Simulation summary

| crystal | symmetry | method | remark | volume [Å³/atom] | measured |
|---|---|---|---|---|---|
| CaLa2ZrO6 | R-3 | r2SCAN | - | 14.9 | - |
| MgNiO3 | R-3 | MACE-MPA-0 (machine-learned potential) | - | 9.6 | - |
| Heusler-type trimanganese silicide | - | PBEsol | doubtful | 10.8 | volume = 11.67 Å³/atom (diffraction) |
| Ru<sub>2</sub>Co | P-6m2 | PET-OMat-S (machine-learned potential) | - | 12.8 | - |
| HfCrRuAl | F-43m | MACE-MPA-0 (machine-learned potential) | - | 15.5 | - |
| HfZrTaTe<sub>2</sub>Se<sub>4</sub> | Cm | HSE06+D3(BJ) | - | 24.1 | - |
| Nb<sub>2</sub>Al<sub>3</sub>Pt<sub>3</sub> | Pmmn | r2SCAN | - | 15.7 | - |
| Ti<sub>3</sub>VCN<sub>3</sub> | R3m | r2SCAN | - | 9.4 | - |
| FePt3 | P63/mmc | MEAM (force field) | - | 14.2 | FePt3 (Pm-3m): volume = 14.42 Å³/atom (diffraction) |
| Pb4SSeTe2 | C2/m | r2SCAN | - | 31.3 | - |
| La<sub>4</sub>ZnAl<sub>2</sub> | R-3m | PET-OMAD-S (machine-learned potential) | - | 28.6 | - |
| FePtPdNi | R3m | PBEsol | - | 13.1 | - |
| Fe<sub>5</sub>AgPt<sub>3</sub>Ni | Pmm2 | EAM (force field) | - | 12.7 | - |
| MgZn4SeTe4 | Cm | PBEsol | - | 27.7 | - |
| YbAuIn<sub>2</sub> | Cmcm | PET-OMat-S (machine-learned potential) | - | 23.0 | volume = 23.16 Å³/atom (diffraction) |
| CaAgCu<sub>4</sub> | I-4m2 | TM | - | 14.7 | - |
| PtSiS | Pca2<sub>1</sub> | r2SCAN | - | 16.3 | - |
| TiFeAs | P-62m | r2SCAN | - | 13.3 | - |
| ordered K<sub>0.2</sub>Na<sub>0.8</sub>I | Immm | PBEsol | - | 34.9 | - |
| Ta<sub>4</sub>Rh | I4/m | MACE-MPA-0 (machine-learned potential) | - | 17.2 | - |
| FeNi5 | P4/mmm | PET-OMat-S (machine-learned potential) | - | 10.9 | - |
| La<sub>7</sub>LuSi<sub>8</sub>O<sub>28</sub> | P1 | PBEsol | - | 13.4 | - |
| HfZrPd<sub>2</sub>Cu<sub>2</sub>In<sub>2</sub> | P-4m2 | PET-MAD-S 1.6 (machine-learned potential) | - | 17.0 | - |
| AgZn<sub>2</sub>GaO<sub>4</sub> | I222 | PBEsol | - | 12.6 | - |